| Compound | Space group | Case | measured | Method | Remark | Result |
|---|---|---|---|---|---|---|
| wurtzite-structure ZnO containing 8.33 at.% lithium and 8.33 at.% gallium relative to total cations | - | stress-free, one quasi-random Zn40Li4Ga4O48 cell | - | DFT (LDA) | not checked against measurements | a 3.180 angstrom; c-axis lattice parameter 5.116 angstrom |
| Ruddlesden-Popper Sr3Hf2O7 | - | (001) film at -2% biaxial strain, space group C2/c, the ideal Ruddlesden-Popper cell's axes a ≤ b | - | DFT (LDA) | not checked against measurements | lattice constant a 3.964 angstrom; lattice constant b 3.964 angstrom; c-axis lattice constant 21.098 angstrom; V_cell/Z 165.72 Å³; mean interoctahedral B–X–B bond angle 156.2 deg; largest cell-angle deviation Δθ_max from 90° 0.3 deg |
| Heusler ScCu2In | - | - | a = 6.362 Å (MnCu2Al type) | DFT-PBEsol | - | lattice constant a 6.3172 angstrom |
| Zn0.67Mg0.33O, layered hexagonal, buckling suppressed by constraint, Be dopant on 16.7% of cation sites | - | stress-free, one quasi-random Zn24Mg16Be8O48 cell | - | r²SCAN+rVV10 | not checked against measurements | a 3.300 angstrom; c-axis lattice parameter 4.434 angstrom |
| LuGa3 | Pm-3m | - | a = 4.169 Å (diffraction) | RPBE | - | lattice constant a 4.267 angstrom |
| wurtzite-structure AlN containing 2.08 at.% lithium and 4.17 at.% silicon relative to total cations | - | stress-free, one quasi-random Al45Si2LiN48 cell | - | DFT-HSE06 | not checked against measurements | a 3.101 angstrom; c-axis lattice parameter 4.960 angstrom |
| anatase (TiO2)_8 containing 1 substitutional Hf at Ti positions | - | (001) film at 0% biaxial strain, space group P-42m, the ideal anatase cell's axes a ≤ b | - | r²SCAN+rVV10 | not checked against measurements | lattice constant a 3.800 angstrom; lattice constant b 3.800 angstrom; c-axis lattice constant 9.676 angstrom; V_cell/Z 34.92 Å³ |
| Ag2ScAl | Fm-3m | - | a = 6.564 Å | DFT-r2SCAN | - | lattice constant a 6.5599 angstrom |
| GaN (wurtzite), B content 4.17% of cation sites | - | (0001) film at 0% biaxial strain, one quasi-random Ga46B2N48 cell | - | r²SCAN+rVV10 | not checked against measurements | a 3.151 angstrom; c-axis lattice parameter 5.134 angstrom |
| HfO2 (polar orthorhombic, No. 29) doped with Si and Sn on 3.12% and 3.12% of the cation sites respectively | - | stress-free, one quasi-random Hf30SiSnO64 cell | - | DFT-r2SCAN | not checked against measurements | a 5.276 angstrom; b 5.015 angstrom; c-axis lattice parameter 5.048 angstrom |
| wurtzite AlN with O on 6.25% of the anion sites and compensating vacancies on 2.08% of the cation sites | - | (0001) film at -1% biaxial strain, Al47N45O3 cell | - | DFT-PBEsol | not checked against measurements | a 3.083 angstrom; c-axis lattice parameter 5.002 angstrom |
| Nb5Cu4Si4 | I4/m | - | a = 10.191, c = 3.6 Å (tetragonal, X-ray diffraction) | DFT-r2SCAN | - | lattice constant a 10.175 angstrom; c-axis lattice parameter 3.592 angstrom |
| sphalerite-type GaN with Lu occupying 25% of the cation sublattice | - | stress-free, one quasi-random Ga36Lu12N48 cell | - | DFT (LDA) | not checked against measurements | a 4.600 angstrom |
| wurtzite AlN:Zr with 12.5% cation-site substitution and 4.17% of cation sites vacant for charge compensation | - | stress-free, one quasi-random Al40Zr6N48 cell | - | DFT (LDA) | not checked against measurements | a 3.168 angstrom; c-axis lattice parameter 4.919 angstrom |
| wurtzite AlN with Ga on 8.33% of the cation sites and La on 8.33% of the cation sites | - | stress-free, one quasi-random Al40Ga4La4N48 cell | - | DFT-r2SCAN | not checked against measurements | a 3.185 angstrom; c-axis lattice parameter 5.110 angstrom |
| GaN, layered hexagonal, buckling suppressed by constraint, Sc dopant on 33.3% of cation sites | - | clamped to the wurtzite phase's (0001) plane at +2% biaxial strain, one quasi-random Ga32Sc16N48 cell | - | DFT (LDA) | not checked against measurements | a 3.335 angstrom; c-axis lattice parameter 4.631 angstrom |
| LaCu2Sn2 | P4/nmm | - | a = 4.464, c = 10.509 Å (diffraction) | DFT-r2SCAN | - | lattice constant a 4.505 angstrom; c-axis lattice parameter 10.579 angstrom |
| Li5Sn2 | R-3m | - | - | DFT-r2SCAN | - | hexagonal lattice constant a 4.715 angstrom; lattice parameter c (hexagonal setting) 19.700 angstrom |
| anatase cell of 12 TiO2 units in which lutetium replaces 2 of the titanium atoms and 1 oxygen atom is missing | - | lowest arrangement found, stress-free, space group P1, the ideal anatase cell's axes a ≤ b | - | r²SCAN+rVV10 | not checked against measurements | lattice constant a 3.783 angstrom; lattice constant b 3.857 angstrom; c-axis lattice constant 9.937 angstrom; V_cell/Z 36.25 Å³; largest cell-angle deviation Δθ_max from 90° 0.4 deg |
| polar orthorhombic (Pca21) ZrO2 with Ca on 6.25% of the cation sites and W on 6.25% of the cation sites | - | stress-free, one quasi-random Zr28Ca2W2O64 cell | - | DFT-r2SCAN | not checked against measurements | a 5.290 angstrom; b 5.079 angstrom; c-axis lattice parameter 5.107 angstrom |
| perovskite-type SrTiO3 co-doped on the Ti sublattice with 1 Al and 1 Ta per 8 formula units | - | lowest arrangement found, stress-free, space group Pm, pseudocubic axes a ≤ b ≤ c | - | DFT (LDA) | not checked against measurements | lattice constant a 3.844 angstrom; lattice constant b 3.844 angstrom; c-axis lattice constant 3.874 angstrom; V_cell/Z 57.25 Å³; mean interoctahedral B–X–B bond angle 171.6 deg |
| anatase TiO2 with 2 Ga for Ti and 2 interstitial Li in 8 formula units | - | lowest arrangement found, stress-free, space group P-1, the ideal anatase cell's axes a ≤ b | - | DFT-PBEsol | not checked against measurements | lattice constant a 3.792 angstrom; lattice constant b 3.871 angstrom; c-axis lattice constant 9.435 angstrom; V_cell/Z 34.63 Å³; largest cell-angle deviation Δθ_max from 90° 0.2 deg |
| sphalerite-type Al0.67Sc0.33N with Lu occupying 4.17% of the cation sublattice | - | stress-free, one quasi-random Al30Sc16Lu2N48 cell | - | DFT (LDA) | not checked against measurements | a 4.524 angstrom |
| Pd2Ga | Pnma | axes b < a < c | a = 5.483, b = 4.056, c = 7.786 Å (295 K, diffraction, on the paper's own axes) | DFT-r2SCAN | - | lattice constant a 5.541 angstrom; lattice constant b 4.054 angstrom; c-axis lattice parameter 7.798 angstrom |